First-principles data

## Na2InGaH4 (Amm2), under uniaxial strain of +1.6% in the [001] direction
GW (G0W0@r2SCAN) results
calculated band gap: 1.96 eV

## InS (Pnnm), +1.6% (001) biaxial strain, out-of-plane dimension fixed
hybrid DFT (HSE06) results
remark: doubtful: the result may owe much to the strain of another method's geometry
calculated band gap: 2.23 eV
experimental value: unstrained InS (β, orthorhombic, Pnnm): band gap = 2.07 eV (indirect)

## Au2In3Ag (P-4m2)
DFT (LDA) results
calculated band gap: 0.00 eV

## SrPdPt3Ag (R3m)
DFT-PBEsol results
calculated band gap: 0.00 eV

## TiO2-II, shear strain of +1.8% between the [001] and [100] directions
hybrid DFT (HSE06) results
calculated band gap: 4.19 eV
experimental value: TiO2 (Pbcn): band gap = 3.18 eV (powder, nanostructure, valence-loss EELS and UV-VIS diffuse reflectance)

## Sn3SeTe2 (P-3m1)
TASK results
calculated band gap: 0.24 eV

## Li4AgCl5 (R3m), keeping the Li4AgBr5 lattice
vdW-DF-C09 results
calculated band gap: 2.70 eV

## ordered CdSe0.5S0.5 (P-4m2)
DFT (r2SCAN) results
calculated band gap: 1.22 eV

## HfIr2Si2 (I4/mmm), keeping the HfNi2Si2 lattice
DFT (r2SCAN) results
calculated band gap: 0.00 eV

## SnF2 (C2/m)
evGW@r2SCAN results
calculated band gap: 4.19 eV

## YSeH (P63/mmc)
hybrid DFT (HSE06) results
calculated band gap: 2.75 eV

## WRuAl (P3112)
DFT (r2SCAN) results
calculated band gap: 0.00 eV

## Cd2SnSiSb4 (I-4)
hybrid DFT (HSE06) results
calculated band gap: 0.52 eV

## In6GaAs3Sb4 (Cm), at a pressure of 2 GPa
hybrid DFT (HSE06) results
calculated band gap: 0.30 eV

## Fe8Ga2AlZn (P-1)
HSEsol results
calculated band gap: 0.00 eV

## Cd4Se2STe (Pm)
HISS results
calculated band gap: 1.53 eV

## Na2CaSiSe4 (I-42m)
hybrid DFT (HSE06) results
calculated band gap: 3.02 eV

## ordered InAs0.2Sb0.8 (I-4m2)
HISS+SOC results
calculated band gap: 0.19 eV

## AuScS2 (R-3m)
r2SCANh results
calculated band gap: 2.08 eV

## Pt5Tl (Cmmm)
DFT (LDA) results
calculated band gap: 0.00 eV

## LuAl2N3 (Imm2)
hybrid DFT (HSE06) results
calculated band gap: 3.29 eV

## LiZnP (P63mc)
LAK results
calculated band gap: 2.05 eV
experimental value: LiZnP (half-Heusler, F-43m): band gap = 2.04 eV

## Co2WAl (P4/mmm)
DFT (LDA) results
calculated band gap: 0.00 eV

## Rb2YScS4 (P-3m1), keeping the Cs2YScS4 lattice
GW (G0W0@r2SCAN) results
calculated band gap: 3.83 eV